First-principles data

[DFT-LDA] hexagonal hafnium diboride: softest optical mode frequency at q = 0 (negative if unstable) = 457.2 cm-1
[MACE-MPA-0 (machine-learned potential)] 2H-SiC (P63mc): atomic volume = 11 Å3/atom [observed: volume = 10.34 Å³/atom (diffraction)]